Simulation summary

r²SCAN predicts that YTa$_{2}$N$_{4}$ (Cmcm, orthorhombic) has a bulk modulus of 268 GPa.
r²SCAN predicts that lanthanum cobalt phosphide oxide (P4/nmm, tetragonal) has a bulk modulus of 108 GPa.
GGA-PBEsol predicts that Li5Ag (C2/m) has a bulk modulus of 22 GPa.
GGA-PBEsol gives Zr2Ni (I4/mcm) a bulk modulus of 130 GPa. In the lab, Zr2Ni (I4/mcm) shows a bulk modulus of 119 GPa (CuAl2 (C16) type, extrapolated to 0 K).
r2SCAN+rVV10 gives Ca$_{3}$SnSe$_{4}$ (R$\bar{3}$m, rhombohedral) a bulk modulus of 54 GPa.
GGA-PBEsol predicts that WRh (Pmma, orthorhombic) has a bulk modulus of 320 GPa.
r²SCAN gives YPS (Pnma, orthorhombic) a bulk modulus of 85 GPa.
r²SCAN predicts that epsilon-tantalum(III) nitride (P$\bar{6}$2m, hexagonal) has a bulk modulus of 327 GPa. Experimentally, it has a bulk modulus of 288 GPa (powder, synchrotron X-ray diffraction in a diamond anvil cell).
r²SCAN gives BiCo2O6 (P-31m) a bulk modulus of 127 GPa.
r²SCAN gives SrAl$_{9}$ZrO$_{15}$(BO$_{3}$) (P6$_{3}$, hexagonal) a bulk modulus of 212 GPa.
r2SCAN+rVV10 predicts that TlInTe (P2$_{1}$/c, monoclinic) has a bulk modulus of 25 GPa.
r²SCAN gives ordered Hf$_{0.375}$Zr$_{0.625}$N (P$\bar{3}$m1, trigonal) a bulk modulus of 261 GPa.
r²SCAN gives molybdenum monoarsenide (P$\bar{6}$m2, hexagonal) a bulk modulus of 196 GPa.
r2SCAN+rVV10 predicts that LiMgPtSn (F$\bar{4}$3m, cubic) has a bulk modulus of 102 GPa.
r2SCAN+rVV10 gives AgSn$_{2}$Te$_{3}$ (Immm, orthorhombic) a bulk modulus of 54 GPa.
r2SCAN+rVV10 gives ZrMoN2 (Pnma) a bulk modulus of 300 GPa.
r²SCAN predicts that Ag$_{5}$Al$_{3}$ (C2/m, monoclinic) has a bulk modulus of 106 GPa.
r²SCAN predicts that Pb2MgWO6 (Fm-3m) has a bulk modulus of 147 GPa.
r²SCAN gives Ta2Cr2C3 (C2/m) a bulk modulus of 222 GPa.
r²SCAN predicts that Sr$_{3}$Rh$_{2}$Sb$_{2}$ (Pbcm, orthorhombic) has a bulk modulus of 59 GPa.
r²SCAN gives HfMn$_{3}$ (I4mm, tetragonal) a bulk modulus of 83 GPa.
r²SCAN gives LaIr$_{2}$O$_{6}$ (P$\bar{3}$1m, trigonal) a bulk modulus of 151 GPa.
r²SCAN gives Li$_{2}$Mg$_{3}$Si$_{2}$ (R3m, rhombohedral) a bulk modulus of 52 GPa.
r2SCAN+rVV10 predicts that Ta$_{2}$Ge (Pnma, orthorhombic) has a bulk modulus of 214 GPa.